First-principles data

compound	space group	case	lab value	functional	remark	result
Ba3Hf2MoO9	P-3m1	neutral O vacancy (next to 1 Hf and 1 Mo), 30-atom cell	-	SCAN+rVV10	-	density of states within about 0.4 eV of the Fermi energy 0.196 states/eV per atom; spin polarisation of the electronic states near the Fermi level 64.40 %; total magnetization of the cell 4.665 μB; largest single-site spin moment (m_max) 1.963 μB
Ba2MgZn3Si4	P-4m2, #115	substitutional Li on the Zn site (LiZn) (4-fold site), on 1 of 12 sublattice sites	-	HSE06	-	density of states within about 0.4 eV of the Fermi energy 0.217 states/eV per atom
CuAgIn12Bi2	I4/mmm, #139	-	-	GAM	-	density of states within about 0.4 eV of the Fermi energy 0.442 states/eV per atom
CuInAl4O8	F-43m, #216	neutral Cu antisite on the Al site (CuAl), periodic cell with 56 atoms	-	r2SCAN	-	total magnetization of the cell 2 μB; largest single-site spin moment (m_max) 0.540 μB
SnSi3Se8	C2, #5	-	-	HSE06	-	calculated bandgap energy 2.68 eV
AlAsSiS	P3m1, #156	two-dimensional (2D) nanosheet, layer count 2	-	rVV10	-	calculated minimum direct band gap 1.786 eV
ZrNb2Mo2	-	(001)-oriented film, thickness: approx. 9 Å, indexing: ordered cell, substitution: Ta for outermost Mo	-	PBEsol	-	mean NN distance 2.733 Å; thickness between the outermost atoms 7.084 Å; distance from a substituted site to the nearest host atom in the film 2.695 Å
MgMoF6	C2/m, #12	two-dimensional (2D) nanosheet, 1L	-	HSE06+D3	doubtful: two programs disagree under rVV10	length of lattice vector b 7.832 Å
HfZrO4	I41md, #109	neutral O vacancy (VO) (site 1 of 5), periodic cell with 24 atoms	-	HSE06	-	largest displacement magnitude among host-lattice atoms 0.083 Å
Hf5Pd3	P4/mmm, #123	-	-	PBEsol	-	density of states within about 0.4 eV of the Fermi energy 0.782 states/eV per atom
SrLa4Ag5	P4/mmm, #123	(110) face, thickness t = 10.7 Å	-	HSE06	doubtful: the cells may differ in a second way, such as a distortion that only some of them made, so their differences needn't come from the stated change	work function 2.81 eV
chalcopyrite AgGaSe2	-	substitutional Cd on the Ag site (CdAg), on 1 of 8 sublattice sites	-	AM05	doubtful: it includes the strain energy of another functional's geometry	energy of substitution 0.16 eV
In4PAs2Sb	P-4m2	neutral Sb interstitial, 32-atom cell, from the pure elements	-	HSE06	doubtful: it includes the strain energy of another functional's geometry	ΔEf 3.30 eV
VCoSi	Pnma, #62	(001) face, thickness t = 6.8 Å	-	optPBE-vdW	-	density of states within about 0.2 eV of the Fermi energy 1.224 states/eV per atom
Ba3ZrRu2O9	P63/mmc, #194	substitutional Ag on the Ru site (AgRu), on 1 of 4 sublattice sites	-	r2SCAN	-	density of states within about 0.4 eV of the Fermi energy 0.477 states/eV per atom
TiNb2N3	P-6m2	(11-20) surface, 4.4 Å film	-	r2SCAN	-	surface formation energy 2.99 J/m^2
GdF3	Pnma	(010) surface, 7.0 Å film	-	r2SCAN	-	largest single-site spin moment (m_max) 6.928 μB
Bi5Se8	F-43m, #216	(001) face, thickness t = 11.9 Å	-	HSE06	doubtful: it includes the strain energy of another functional's geometry	surface formation energy 0.12 J/m^2
Ti3Pd4In2	P-3m1, #164	-	-	LDA+SOC	-	magnetic moment 0.02 μ_B/atom
Ba2BiNbO6	C2/c, #15	substitutional Pb on the Ba site (PbBa) (site 2 of 2), on 1 of 8 sublattice sites	-	PBEsol	doubtful: the result may have an error that comes from the set-up or the analysis	mean dopant-site bond length (CN = 8) 2.821 Å
MgTi2Ir2	P4/mbm	-	-	MACE-MPA-0 (machine-learned potential)	-	elastic modulus C44 47.88 GPa; Poisson's ratio (Hill) 0.366; speed of sound (longitudinal, polycrystalline) 4.379 km/s; vt (polycrystal) 2.010 km/s; Debye characteristic temperature from elastic data 265.9 K
MgCu2SiS4	Pmn21, #31	substitutional Pt on the Cu site (PtCu), Pt doping level: 12.5%	undoped MgCu2SiS4 (Pmn21): band gap = 3.2 eV (powder, UV/Vis/NIR diffuse reflectance)	HSE06	-	calculated largest gap near EF 1.683 eV; calculated E_LUMO − E_HOMO 1.177 eV; total magnetization of the cell 1 μB; largest single-site spin moment (m_max) 0.418 μB
V5Ru	Cmmm, #65	-	-	LAK	doubtful: it includes the strain energy of another functional's geometry	enthalpy of formation -0.24 eV/atom
ScAu5	C2/m	-	-	PBEsol	-	enthalpy of formation -0.42 eV/atom
Ba2CuO3	Immm, #71	-	-	HSE06	-	calculated bandgap energy 0.00 eV
Tl2Au4S3	Pmmn, #59	neutral Tl vacancy (VTl), periodic cell with 36 atoms	-	r2SCAN+rVV10	doubtful	total magnetization of the cell 0.117 μB; largest single-site spin moment (m_max) 0.022 μB
NiI3	R-3, #148	-	-	r2SCAN+rVV10	doubtful: the cells may differ in a second way, such as a distortion that only some of them made, so their differences needn't come from the stated change	density of states within about 0.2 eV of the Fermi energy 0.858 states/eV per atom
IrIn	C2/m, #12	(100) face, thickness t = 17.4 Å	-	HSE06	doubtful: it includes the strain energy of another functional's geometry	surface formation energy 1.99 J/m^2
NpPt	Cmcm, #63	(010) face, thickness t = 20.6 Å	-	r2SCAN	doubtful: the cells may be in different spin or electronic states, so their differences needn't come from the stated change	magnetic moment 2.00 μ_B/atom
In2O3	C2/m	-	-	r2SCAN	-	In–neighbour distance averaged over the 4 closest atoms 2.128 Å
MnGa2S4	R3m	sheet, 2 layers	-	LDA	-	density of states within about 0.2 eV of the Fermi energy 0.339 states/eV per atom; spin polarisation of the electronic states near the Fermi level -1.18 %; largest single-site spin moment (m_max) 3.959 μB
TiWCoPt	Pmmm, #47	substitutional Pb on the Pt site (PbPt), on 1 of 8 sublattice sites	-	r2SCAN	-	density of states within about 0.4 eV of the Fermi energy 0.803 states/eV per atom